First-principles data

r²SCAN+D3(BJ) run on InGaPSb [P3m1], +0.5% biaxial strain in the (0001) plane finished: average volume per atom = 27.0 Å³/atom
r2SCAN meta-GGA run on TaW2CN2 [P3m1], under 2 GPa pressure finished: average volume per atom = 12.4 Å³/atom
PET-OMAD-S (machine-learned potential) run on Ti3ZrNb2N6 [P3m1], under 4 GPa pressure finished: average volume per atom = 10.0 Å³/atom
DFT (PBEsol) run on ordered Cd0.5Zn0.5Te [R3m], -1.5% (0001) biaxial strain finished: average volume per atom = 30.2 Å³/atom
DFT (PBEsol) run on TiMoAgCu2 [I4mm] finished: average volume per atom = 14.1 Å³/atom
LAK run on LiAlH4 [I4_1/a], uniaxial strain ε = +2% along [001] finished: average volume per atom = 9.5 Å³/atom [experiment: unstrained LiAlH4 (P21/c): volume 11.47 Å³/atom (diffraction)]
DFT (PBE) run on MgRuPBi [R3m] finished: average volume per atom = 22.1 Å³/atom
MACE-MPA-0 (machine-learned potential) run on InGaNSb [Pmm2] (remark: doubtful: it relaxed to a cell whose proportions differ from the given one's by over 8%) finished: average volume per atom = 21.5 Å³/atom
MACE-MPA-0 (machine-learned potential) run on FeSb [P6_3/mmc] finished: average volume per atom = 17.7 Å³/atom
DFT (PBE) run on Au4InSb [F-43m], at 8 GPa finished: average volume per atom = 19.7 Å³/atom
r2SCAN meta-GGA run on Ba2CuSe3 [P-6], at 3 GPa finished: average volume per atom = 35.8 Å³/atom
MACE-MPA-0+D3(BJ) (machine-learned potential) run on Sr2HfTiO6 [P4mm] finished: average volume per atom = 13.1 Å³/atom
PET-OMat-S (machine-learned potential) run on CoAl [P-6m2] finished: average volume per atom = 12.3 Å³/atom
PBE+D3(BJ) run on VBrCl [Cm] finished: average volume per atom = 22.2 Å³/atom
PBE+D3(BJ) run on CdI2-type SnSe2 finished: average volume per atom = 25.6 Å³/atom [experiment: volume 25.74 Å³/atom (diffraction)]
DFT (PBE) run on corundum-type Ti2O3 finished: average volume per atom = 10.5 Å³/atom [experiment: volume 10.44 Å³/atom (diffraction)]
PET-OMat-S (machine-learned potential) run on InGaAlP3 [P3m1] finished: average volume per atom = 22.6 Å³/atom
DFT (PBE) run on MoP2 [C2/m] finished: average volume per atom = 14.7 Å³/atom
DFT (PBE) run on Sr2TiPbO6 [Amm2] finished: average volume per atom = 14.5 Å³/atom
DFT (PBE) run on Ga6As2PSb3 [P31m] finished: average volume per atom = 26.3 Å³/atom
GFN1-xTB (tight binding) run on Ga2AlAs3 [Imm2], +0.8% (001) biaxial strain finished: average volume per atom = 23.4 Å³/atom
r2SCAN meta-GGA run on L12 TaIr3 finished: average volume per atom = 14.9 Å³/atom [experiment: volume 14.67 Å³/atom (diffraction)]
PET-OMat-S+D3(BJ) (machine-learned potential) run on GaAlN2 [P3m1], +0.5% uniaxial strain along [1-100] finished: average volume per atom = 11.0 Å³/atom
SevenNet-l3i5 (machine-learned potential) run on ordered Sn0.25Ge0.75Se [Pm] finished: average volume per atom = 25.3 Å³/atom
PET-OMat-S (machine-learned potential) run on Hf2ZrTi2N5 [I4/mmm], +1.5% biaxial strain in the (001) plane finished: average volume per atom = 11.3 Å³/atom
MACE-MPA-0 (machine-learned potential) run on Nb3Zr2N5 [R-3m] finished: average volume per atom = 11.5 Å³/atom
DFT-LDA run on YScB2O6 [R-3], +2% (0001) biaxial strain finished: average volume per atom = 10.6 Å³/atom
MACE-MPA-0 (machine-learned potential) run on RuCoNiSi6 [P3m1] finished: average volume per atom = 13.8 Å³/atom
PBE+U run on EuPdSb [Pnma] finished: average volume per atom = 24.7 Å³/atom
DFT (PBE) run on Sb2AsPO10 [C2] finished: average volume per atom = 13.5 Å³/atom
DFT-LDA run on B2NP [P3m1] finished: average volume per atom = 8.5 Å³/atom
DFT (PBEsol) run on ordered Zr0.2Ti0.8N [C2/m], uniaxial strain ε = -2% along [010] finished: average volume per atom = 9.7 Å³/atom